DFT results

As measured, InAs0.50Sb0.50 (alloy, zinc blende, F-43m) has a band gap of 0.11 eV (film, 5 K, magneto-infrared transmission).
Task: estimate the PBEsol result for a (110)-oriented surface of In2AsSb (Pmc2_1, no. 26) (15.4 Å thin film).
Answer: calculated electronic band gap 0.4 eV

Task: estimate the TM result for a (100)-oriented surface of Ga2Cu3Au6 (P-1, no. 2) (13.7 Å thin film).
Answer: calculated electronic band gap 0.0 eV

Q: What does HSE06 give for the (11-20) surface of LiBa2AgP2 (P-6m2) (6.7 Å film)?
A: The calculated electronic band gap is 1.1 eV.

Task: estimate the HISS+SOC result for InMgSr4Ba2 (P4mm, no. 99).
Answer: calculated electronic band gap 0.0 eV

Q: What does HSE06 give for a (100)-oriented surface of SnAg4Pd (C2/m, no. 12) (8.6 Å thin film)?
A: The calculated electronic band gap is 0.0 eV.

Q: What does vdW-DF3-opt2 give for a (10-10)-oriented surface of FeSc6Se2 (P-62m, no. 189) (19.0 Å thin film)?
A: The calculated electronic band gap is 0.0 eV.

Task: estimate the PBEsol result for a (110) film of CoRh (~9 Å slab cut parallel to {100} of the cubic parent structure, with Ni occupying the outermost Co sites).
Answer: calculated electronic band gap 0.0 eV

As measured, Bi2Te3 (R-3m) has a band gap of 0.1 eV (film, 2 layers, Scanning tunnelling spectroscopy).
Q: What does HSE06 give for a sheet of alpha-bismuth telluride (number of layers: 2)?
A: The calculated electronic band gap is 1.0 eV.

Task: estimate the HSE06 result for Ca10N4Se3S (P1, no. 1).
Answer: calculated electronic band gap 2.1 eV

Task: estimate the MS0 result for a (100)-oriented surface of VTiAs (P4/nmm, no. 129) (7.1 Å thin film).
Answer: calculated electronic band gap 0.0 eV

Q: What does PBEsol give for the (010) surface of Mg2Pd3As2 (C2/m) (9.2 Å film)?
A: The calculated electronic band gap is 0.0 eV.

Q: What does r²SCAN give for rhombohedral holmium oxyfluoride?
A: The calculated electronic band gap is 2.5 eV.